Computed values

Crystal  Symmetry  System  Theory  Remark  Result  experimental value
BGO (Bi4Ge3O12)  -  on the r2SCAN structure  r²SCAN with independent particles and HSE06's gap, at long wavelengths  -  n 2.01; Δn 0.000  refractive index = 2.109 (at 589 nm, sodium D line)
CoCO3  R-3c  -  HSE06, Reuss's bound, as under hydrostatic pressure  -  bulk modulus K 122 GPa  bulk modulus = 125 GPa
LiMgPO4  Pnma  -  HSE06+D3  -  calculated Eg (direct) 7.84 eV  -
Sn2Ga2S5  Pna21, #33  -  r²SCAN+D4  -  unit-cell parameter a 12.494 Å; unit-cell edge length b 6.271 Å; length of lattice vector c 10.989 Å  a = 12.41, b = 6.22, c = 10.88 Å (diffraction, on the paper's own axes)
In4Se3  Pnnm  -  RPBE  -  longitudinal sound speed 2.07 km/s; transverse elastic wave velocity 1.30 km/s; Debye temperature 129 K  longitudinal speed of sound = 3.15 km/s (polycrystal, ultrasonic measurement), transverse speed of sound = 1.81 km/s (polycrystal, ultrasonic measurement), Debye temperature = 198 K (from elastic constants, ultrasonic pulse-echo)
GdB6  Pm-3m  -  AM05  -  unit-cell parameter a 4.088 Å  a = 4.13 Å (CaB6 type (D21))
HfMo2  Fd-3m  -  SCAN  -  unit-cell parameter a 7.510 Å  a = 7.56 Å (C15 Cu2Mg type)
Ce15B8N25  R-3c, #167  -  B3LYP  -  unit-cell parameter a 14.533 Å; length of lattice vector c 21.026 Å  a = 14.5, c = 21.155 Å (diffraction)
Hg7InS6Cl5  P-1  -  BLYP  it relaxed far from the starting structure  mean atomic volume 32 Å3/atom  volume = 25.02 Å³/atom (293 K, diffraction)
Cu4KAsS4  P21, #4  -  rev-vdW-DF2  -  mean atomic volume 19 Å3/atom  volume = 19.65 Å³/atom (293 K, diffraction)
KInTe2O6  Pnma, #62  on the r2SCAN structure  G0W0@HSE06  -  calculated energy band gap 5.3 eV  -
L12 Rh3Hf  -  -  vdW-DF3-opt2  -  unit-cell parameter a 3.915 Å  a = 3.912 Å (experimental value quoted from earlier work)
ilmenite TiNiO3  R-3, #148  -  HSE06+D3  D3 may have made this false; in its own antiferromagnetic order  total magnetic moment per atom 0.0 μB/atom  saturation moment per atom = 0.446 μB (in a saturating field, 1.5 K, pulsed-field magnetisation)
C16 NiZr2  -  -  optB88-vdW  -  C33 160 GPa; C44 23.8 GPa; C66 6.4 GPa  C33 = 144.8 GPa (single crystal, 293 K), C44 = 23.99 GPa (single crystal, 293 K), C66 = 9.66 GPa (single crystal, 293 K)
alpha-Pt2Si  -  -  HSE06+D3  -  unit-cell parameter a 3.901 Å; length of lattice vector c 5.815 Å  a = 3.93, c = 5.92 Å (ZrH2 type)
Os2Sc  P63/mmc, #194  -  MS2  -  mean atomic volume 16 Å3/atom  -
perovskite CoKF3  -  -  HSE06+D3  -  Co spin magnetic moment ms 2.63 Bohr magnetons  ordered moment = 3.3 μB (perovskite, for Co)
MoAg2I4O14  C2/c, #15  -  PBE  -  formation energy from the elements -0.6 eV per atom  -
spinel Cr2ZnSe4  -  -  r²SCAN+rVV10  -  unit-cell parameter a 10.491 Å  a = 10.471 Å (spinel, 4.4 K, neutron powder diffraction)
wurtzite-stannite CdCu2GeS4  -  -  r²SCAN0  -  unit-cell parameter a 7.705 Å; unit-cell edge length b 6.547 Å; length of lattice vector c 6.293 Å  a = 7.692, b = 6.555, c = 6.299 Å (diffraction, on the paper's own axes)
MgBaF4  Cmc21, #36  -  rVV10  -  formation energy from the elements -3.9 eV per atom  -
FeGeO6H6  P1, #1  -  HSE06  -  Fe spin magnetic moment ms 3.53 Bohr magnetons  -
D023 Al3Hf  -  -  vdW-DF2  -  unit-cell parameter a 4.038 Å; length of lattice vector c 17.409 Å  a = 3.988, c = 17.157 Å (diffraction)
cubic ZnS  -  -  r²SCAN0  -  unit-cell parameter a 5.393 Å  a = 5.41 Å (cubic, 300 K)